Computed values

Task: estimate the WC result for potassium niobate (Amm2) (+2.4% (001) biaxial strain).
Answer: calculated electronic band gap 1.71 eV

Task: estimate the HSE06 hybrid DFT result for Rb3OI (Pm-3m).
Answer: calculated electronic band gap 1.73 eV

Task: estimate the B3LYP result for NaAgGa₂O₄ (R3̄m) (superlattice period 1 + 1).
Answer: median photon energy of the optical transitions 8.308 eV

Task: estimate the r2SCAN meta-GGA result for SbNO (Cc) (+0.5% (001) biaxial strain).
Answer: static k value 7.2

Q: What does HSE06 hybrid DFT give for BeCd₂Hg₂Te₅ (P1)?
A: The calculated electronic band gap is 1.27 eV.

Task: estimate the MS-B86bl result for TiB (Cmcm).
Answer: electronic DOS in a window of about ±0.2 eV centered on the Fermi energy 0.487 states/eV per atom and ⟨v_F⟩ 4.065 10⁵ m/s

Task: estimate the HSE06 hybrid DFT result for RbAuSeTe₂ (C2/c).
Answer: calculated electronic band gap 1.29 eV

Experiment gives unstrained ScCuO2 (3-layer polytype, R-3m) an optical gap of 3.88 eV (powder, UV-vis absorption spectra).
Q: What does HSE06 hybrid DFT give for rhombohedral ScCuO₂ (-2.4% uniaxial strain parallel to [11̄00])?
A: The calculated E_g (direct) is 3.619 eV.

Task: estimate the BEEF-vdW result for Ni₈SnGe (C2/m).
Answer: formation energy from the elements 0.02 eV per atom

Task: estimate the PET-OMAD-S (machine-learned potential) result for Hf3VN4 (Pmm2).
Answer: minimum optical phonon frequency ω_min at the Γ point (imaginary modes negative) 125.9 cm-1

Q: What does HISS give for NaBVO4 (I-4)?
A: The bulk modulus K is 80 GPa.

Q: What does HSE06 hybrid DFT give for D022 niobium trialuminide (-2.4% biaxial strain parallel to (110), zero out-of-plane strain)?
A: The minimum optical phonon frequency ω_min at the Γ point (imaginary modes negative) is 191.8 cm-1.

Task: estimate the DFT (PBEsol) result for FrAgF₅ (C2/m) (+2% biaxial strain parallel to (010), zero out-of-plane strain) (remark: without LO-TO splitting).
Answer: top zone-centre optical mode 593 cm-1

Task: estimate the HSEsol result for Ba₄Mn₄Sn₃Ge (I4mm) (remark: not the ground state).
Answer: electronic DOS in a window of about ±0.4 eV centered on the Fermi energy 0.285 states/eV per atom, spin polarization near the Fermi level -24.02 % and highest spin moment of any atom 4.577 μB

Q: What does DFT (PBEsol) give for BaAuIn2Ge (I4mm)?
A: The single-crystal elastic constant C33 is 91.18 GPa, the single-crystal elastic constant C44 is 33.76 GPa, the intraband plasma frequency ω_p (isotropic average) is 4.291 eV, the ħω_p,ab is 4.830 eV, the intraband plasma energy for polarisation parallel to the c axis is 2.929 eV and the product of resistivity and electron mean free path, averaged over directions is 20.86 10⁻¹⁶ Ω m².

Q: What does DFT (PBEsol) give for Li₂InGaSe₄ (I4̄) (at p = 3 GPa)?
A: The static k value is 8.8.